First-principles data

## Fe in Fm-3m
PW91 results
remark: doubtful
polycrystalline Poisson's ratio ν (Hill average): 0.306
polycrystalline longitudinal sound velocity: 7.340 km/s
aggregate shear-wave velocity V$_S$: 3.879 km/s
elastic Debye temperature θ$_D$: 594.1 K
observed: Fe (Im-3m): Poisson's ratio = 0.3 (298 K), longitudinal speed of sound = 5.9 km/s (isotropic material), transverse speed of sound = 3240 m/s (298 K, Armco iron), Debye temperature = 457 K (calorimetric, from low-temperature heat capacity)

## Cu
DFT-PBEsol results
polycrystalline Poisson's ratio ν (Hill average): 0.342
polycrystalline longitudinal sound velocity: 5.113 km/s
aggregate shear-wave velocity V$_S$: 2.508 km/s
elastic Debye temperature θ$_D$: 373.1 K
observed: Poisson's ratio = 0.343 (rolled), longitudinal speed of sound = 4760 m/s (fcc), transverse speed of sound = 2270 m/s (298 K, rolled), Debye temperature = 330 K (single crystal, from elastic constants, from literature single-crystal elastic constants)

## intermetallic Fe$_2$CoNi in Pmmm
DFT-PBEsol results
polycrystalline Poisson's ratio ν (Hill average): 0.322
polycrystalline longitudinal sound velocity: 5.721 km/s
aggregate shear-wave velocity V$_S$: 2.932 km/s
elastic Debye temperature θ$_D$: 442.9 K

## LiGaSi in F-43m
DFT (r2SCAN) results
polycrystalline Poisson's ratio ν (Hill average): 0.183
polycrystalline longitudinal sound velocity: 6.264 km/s
aggregate shear-wave velocity V$_S$: 3.904 km/s
elastic Debye temperature θ$_D$: 499.9 K

## FeTi in Pm-3m
DFT (r2SCAN) results
polycrystalline Poisson's ratio ν (Hill average): 0.266
polycrystalline longitudinal sound velocity: 7.247 km/s
aggregate shear-wave velocity V$_S$: 4.090 km/s
elastic Debye temperature θ$_D$: 580.7 K
observed: Debye temperature = 529 K (CsCl type, Mossbauer lattice temperature from 78-295 K slope, bare Fe atom mass assumed, 57Fe Mossbauer recoil-free fraction)

## B2 ScCu
DFT-PBEsol results
polycrystalline Poisson's ratio ν (Hill average): 0.310
polycrystalline longitudinal sound velocity: 5.346 km/s
aggregate shear-wave velocity V$_S$: 2.807 km/s
elastic Debye temperature θ$_D$: 367.0 K

## lithium gallium germanide LiGaGe in F-43m
vdW-DF-C09 results
polycrystalline Poisson's ratio ν (Hill average): 0.214
polycrystalline longitudinal sound velocity: 4.789 km/s
aggregate shear-wave velocity V$_S$: 2.888 km/s
elastic Debye temperature θ$_D$: 362.1 K

## diamond-cubic Ge in Fd-3m
GFN1-xTB (tight binding) results
polycrystalline Poisson's ratio ν (Hill average): 0.294
polycrystalline longitudinal sound velocity: 4.796 km/s
aggregate shear-wave velocity V$_S$: 2.592 km/s
elastic Debye temperature θ$_D$: 297.1 K
observed: Poisson's ratio = 0.27 (diamond, 300 K), longitudinal speed of sound = 5.41 km/s, transverse speed of sound = 3.1 km/s (293 K), Debye temperature = 362 K (value at 0 K)

## zinc-blende InP in F-43m
DFT-PBEsol results
polycrystalline Poisson's ratio ν (Hill average): 0.292
polycrystalline longitudinal sound velocity: 4.772 km/s
aggregate shear-wave velocity V$_S$: 2.588 km/s
elastic Debye temperature θ$_D$: 292.5 K
observed: Poisson's ratio = 0.37 (zincblende, single crystal, 300 K, stress and strain within (111) plane, derived from measured elastic constants, ultrasound velocity), longitudinal speed of sound = 5.13 km/s, transverse speed of sound = 3.1 km/s, Debye temperature = 422 K (300 K, calorimetric)

## Sc in Fm-3m
DFT (r2SCAN) results
polycrystalline Poisson's ratio ν (Hill average): 0.347
polycrystalline longitudinal sound velocity: 5.030 km/s
aggregate shear-wave velocity V$_S$: 2.436 km/s
elastic Debye temperature θ$_D$: 278.4 K
observed: Sc (P63/mmc): longitudinal speed of sound = 5.57 km/s, transverse speed of sound = 3.07 km/s (polycrystal, transducer transit time), Debye temperature = 360 K (low-temperature value); Sc (α, P63/mmc): Poisson's ratio = 0.279

## intermetallic TaFe in Pm-3m
DFT (LDA) results
polycrystalline Poisson's ratio ν (Hill average): 0.378
polycrystalline longitudinal sound velocity: 4.957 km/s
aggregate shear-wave velocity V$_S$: 2.194 km/s
elastic Debye temperature θ$_D$: 310.0 K

## Mn in Fm-3m
DFT-PBEsol results
polycrystalline Poisson's ratio ν (Hill average): 0.304
polycrystalline longitudinal sound velocity: 7.514 km/s
aggregate shear-wave velocity V$_S$: 3.986 km/s
elastic Debye temperature θ$_D$: 608.5 K
observed: Mn (I-43m): Debye temperature = 420 K; Mn (complex cubic, I-43m): transverse speed of sound = 3332 m/s (polycrystal); Mn (cubic): Poisson's ratio = 0.24; Mn (α, I-43m): longitudinal speed of sound = 5560 m/s (293 K)

## spinel MgIn2O4 in Fd-3m
AM05 results
polycrystalline Poisson's ratio ν (Hill average): 0.311
polycrystalline longitudinal sound velocity: 5.994 km/s
aggregate shear-wave velocity V$_S$: 3.140 km/s
elastic Debye temperature θ$_D$: 442.9 K

## Au
DFT (r2SCAN) results
polycrystalline Poisson's ratio ν (Hill average): 0.443
polycrystalline longitudinal sound velocity: 3.094 km/s
aggregate shear-wave velocity V$_S$: 0.990 km/s
elastic Debye temperature θ$_D$: 129.1 K
observed: Poisson's ratio = 0.42 (hard drawn), longitudinal speed of sound = 3240 m/s (293 K, hard drawn), transverse speed of sound = 1200 m/s (293 K, hard drawn), Debye temperature = 165 K (fcc, 0 K, calorimetric)

## gallium phosphide GaP
DFT-PBE results
polycrystalline Poisson's ratio ν (Hill average): 0.226
polycrystalline longitudinal sound velocity: 6.056 km/s
aggregate shear-wave velocity V$_S$: 3.601 km/s
elastic Debye temperature θ$_D$: 431.4 K
observed: Poisson's ratio = 0.305 (298 K), longitudinal speed of sound = 6.33 km/s, transverse speed of sound = 3.75 km/s, Debye temperature = 435 K

## CaMn2Se4 in Fd-3m
MACE-MPA-0 (machine-learned potential) results
remark: not the ground state
polycrystalline Poisson's ratio ν (Hill average): 0.450

## In$_4$AsP$_3$ in P-43m
DFT-PBE results
remark: doubtful
polycrystalline Poisson's ratio ν (Hill average): 0.278
aggregate shear-wave velocity V$_S$: 2.485 km/s
elastic Debye temperature θ$_D$: 274.1 K

## Rh
DFT (r2SCAN) results
polycrystalline Poisson's ratio ν (Hill average): 0.256
polycrystalline longitudinal sound velocity: 6.355 km/s
aggregate shear-wave velocity V$_S$: 3.639 km/s
elastic Debye temperature θ$_D$: 502.8 K
observed: Poisson's ratio = 0.26 (fcc, 298 K, annealed), longitudinal speed of sound = 6190 m/s (fcc, 293 K), transverse speed of sound = 3470 m/s, Debye temperature = 480 K (compiled low-temperature limit)

## YCu in Pm-3m
DFT (r2SCAN) results
polycrystalline Poisson's ratio ν (Hill average): 0.294
polycrystalline longitudinal sound velocity: 4.491 km/s
aggregate shear-wave velocity V$_S$: 2.426 km/s
elastic Debye temperature θ$_D$: 293.4 K
observed: Poisson's ratio = 0.3 (from measured elastic constants); YCu (Pnma): Debye temperature = 260 K (calorimetric, calorimetry 2-80 K)

## face-centered cubic Li
DFT-PBE results
polycrystalline Poisson's ratio ν (Hill average): 0.318
observed: Li (bcc, Im-3m): Poisson's ratio = 0.359

## Ag
DFT (r2SCAN) results
polycrystalline Poisson's ratio ν (Hill average): 0.367
polycrystalline longitudinal sound velocity: 3.729 km/s
aggregate shear-wave velocity V$_S$: 1.708 km/s
elastic Debye temperature θ$_D$: 221.8 K
observed: Poisson's ratio = 0.367 (isotropic), longitudinal speed of sound = 3.7 km/s (isotropic material), transverse speed of sound = 1.61 km/s (polycrystal, 295 K), Debye temperature = 216 K (290 K, from elastic constants)

## W in Im-3m
DFT-PBE results
polycrystalline Poisson's ratio ν (Hill average): 0.292
polycrystalline longitudinal sound velocity: 5.152 km/s
aggregate shear-wave velocity V$_S$: 2.793 km/s
elastic Debye temperature θ$_D$: 366.9 K
observed: Poisson's ratio = 0.28 (bulk), longitudinal speed of sound = 5.41 km/s (bulk (plate) velocity, drawn), transverse speed of sound = 2887 m/s, or 2.887 km/s (293 K, annealed), Debye temperature = 310 K (bcc, mean value)

## indium gallium antimonide In$_3$GaSb$_4$ in P-43m
DFT-PBEsol results
remark: doubtful
polycrystalline Poisson's ratio ν (Hill average): 0.313
Vickers hardness predicted by an empirical model: 2.880 GPa
polycrystalline longitudinal sound velocity: 3.519 km/s
aggregate shear-wave velocity V$_S$: 1.836 km/s
elastic Debye temperature θ$_D$: 190.5 K

## Al
optB88-vdW results
polycrystalline Poisson's ratio ν (Hill average): 0.373
polycrystalline longitudinal sound velocity: 5.949 km/s
aggregate shear-wave velocity V$_S$: 2.677 km/s
elastic Debye temperature θ$_D$: 351.9 K
observed: Poisson's ratio = 0.34, longitudinal speed of sound = 6300 m/s (mean value), transverse speed of sound = 3100 m/s (fcc, 293 K), Debye temperature = 394 K (fcc, mean value)